Formula	Symmetry	System	Method	Atomic volume [A^3/atom]	measured
hafnium tungsten molybdenum nitride HfWMo₂N₄	C2/m	+1% biaxial strain parallel to (001)	DFT-r2SCAN	10.6	-
LaScAl2O6	P-3m1	-	DFT-PBE	12.1	-
diamond (carbon)	-	+0.5% biaxial strain parallel to (001)	PET-MAD-S 1.6 (machine-learned potential)	5.7	unstrained C (Fd-3m): volume 5.67 Å³/atom (diffraction)
indium gallium antimonide In₆GaSb₇	R3m	+0.8% biaxial strain parallel to (0001)	DFT-PBE	36.0	-
cobalt mercury carbide Co₃HgC	Pm3̄m	-	MACE-MPA-0 (machine-learned potential)	11.4	-
cubic germanium selenide	-	-	PET-OMAD-S (machine-learned potential)	21.5	GeSe (Pnma): volume 22.57 Å³/atom (diffraction)
M23C6-type Mo₂Cr₂₁C₆	-	-	DFT-PBE	10.3	-
Ce-Ni-Cd compound CeNi₄Cd	F4̄3m	[001] axis strained uniaxially by -0.75%	DFT-PBE	14.8	unstrained CeNi4Cd (F-43m): volume 14.72 Å³/atom (diffraction)